Computed values

Within WC, Ag1 Au1 Ti6 [P4/mmm] (P4/mmm ordering, 33% unlike pairs) is found to have a N(E) within ~0.4 eV of EF of 1.587 states/eV per atom.

Within GFN1-xTB (tight binding), S8 Ta1 W3 [Cm] (+2% biaxial strain parallel to (100), zero out-of-plane strain) is found to have a N(E) within ~0.4 eV of EF of 0.348 states/eV per atom, a strain energy Es of 9.278 meV per atom and a mean in-plane stress (negative in compression) of 4.204 GPa.

Within WC, Mo1 Nb2 Ru9 [P4/mmm] is found to have a N(E) within ~0.4 eV of EF of 1.040 states/eV per atom.

C4 Ge3 Si5 [Pm] was studied in rSCAN, where its N(E) within ~0.4 eV of EF equals 0.160 states/eV per atom.

Mo1 N2 Ti1 [Pmma] was studied in DFT-r2SCAN, where its N(E) within ~0.4 eV of EF equals 0.340 states/eV per atom.

C1 N2 Zr3 [C2/m] (under +5.4% shear between [001] and [010]) was studied in PW91, where its N(E) within ~0.4 eV of EF equals 0.291 states/eV per atom.

C1 Si3 [P3m1] ((0001)-plane biaxial strain: +1.6%) was studied in DFT-PBEsol, where its N(E) within ~0.4 eV of EF equals 0.195 states/eV per atom, its strain energy Es equals 3.494 meV per atom and its mean in-plane stress (negative in compression) equals 3.080 GPa.

Within DFT-r2SCAN, Rb1 Se6 Te2 [R3̄m] (under an applied pressure of 1 GPa) is found to have a N(E) within ~0.4 eV of EF of 0.451 states/eV per atom.

Within DFT-PBEsol, Cr2 Ni1 O4 [Fd3̄m] (uniaxial strain ε = -1.5% along [001]) is found to have a N(E) within ~0.4 eV of EF of 0.514 states/eV per atom, a spin polarization ratio near the Fermi energy of 97.43 %, a max. atomic spin moment ms of 2.241 μ_B, a strain energy Es of 0.575 meV per atom and a tension-positive uniaxial stress of -1.238 GPa. In experiments on unstrained Cr2 Ni1 O4 (Fddd), the ordered moment is 1.83 μB (for Ni, 2 K, neutron powder diffraction).

Within DFT-PBEsol, NiCo9Al2 [P-3m1] (at 2.5 GPa) is found to have a N(E) within ~0.4 eV of EF of 1.240 states/eV per atom, a spin polarization ratio near the Fermi energy of -66.49 % and a max. atomic spin moment ms of 1.767 μ_B.

Within RPBE, NbSiC2 [P3m1] is found to have a N(E) within ~0.4 eV of EF of 0.415 states/eV per atom.

NbMo3N4 [C2/m] (+1% biaxial strain in the (010) plane) was studied in DFT-r2SCAN, where its N(E) within ~0.4 eV of EF equals 0.435 states/eV per atom.

C1 Nb1 Si1 Sn1 [P3m1] was studied in rev-vdW-DF2, where its N(E) within ~0.4 eV of EF equals 0.608 states/eV per atom.

As2 O9 Pb1 Sb2 [I4/mmm] was studied in DFT-PBE (remark: doubtful), where its N(E) within ~0.4 eV of EF equals 0.098 states/eV per atom.

Within r²SCAN+SOC, C5 Hf1 Nb2 Ta2 [P1̄] (ordered P1̄ structure) is found to have a N(E) within ~0.4 eV of EF of 0.293 states/eV per atom.

Within r²SCAN+D3(BJ), S4 Se1 Te3 Ti4 [Pm] is found to have a N(E) within ~0.4 eV of EF of 0.415 states/eV per atom.

Within DFT-PBEsol, Au5 Pd3 Sn8 [P3̄m1] (cell parameters taken from Au₅Cu₃Sn₈) is found to have a N(E) within ~0.4 eV of EF of 0.405 states/eV per atom.

Ti5NbC3N3 [Cm] was studied in BLYP, where its N(E) within ~0.4 eV of EF equals 0.343 states/eV per atom.

As5 Ga1 In5 N1 [P3m1] was studied in rev-vdW-DF2, where its N(E) within ~0.4 eV of EF equals 0.117 states/eV per atom.

Mo5 N7 W2 [P6̄m2] ((0001)-plane biaxial strain: +2%) was studied in DFT-r2SCAN, where its N(E) within ~0.4 eV of EF equals 0.577 states/eV per atom and its mean in-plane stress (negative in compression) equals 13.22 GPa.

Cd1 I1 Mn1 P1 [Cm] ((001)-plane biaxial strain: +1%) was studied in DFT (LDA), where its N(E) within ~0.4 eV of EF equals 0.399 states/eV per atom, its max. atomic spin moment ms equals 3.589 μ_B, its strain energy Es equals 0.416 meV per atom and its mean in-plane stress (negative in compression) equals 0.234 GPa.

Ca1 Ga1 Pt1 [Pnma] (uniaxial strain ε = +1% along [100]) was studied in DFT-r2SCAN, where its N(E) within ~0.4 eV of EF equals 0.519 states/eV per atom, its strain energy Es equals 0.528 meV per atom and its tension-positive uniaxial stress equals 0.707 GPa.

Within DFT (LDA), 21R-SiC [R3m] is found to have a N(E) within ~0.4 eV of EF of 0.184 states/eV per atom.

Within LAK, Pt2 Si2 V1 Zr1 [Pmn2₁] (collinear AFM, moments changing sign from one (001) plane to the next) is found to have a N(E) within ~0.4 eV of EF of 0.370 states/eV per atom and a max. atomic spin moment ms of 1.772 μ_B.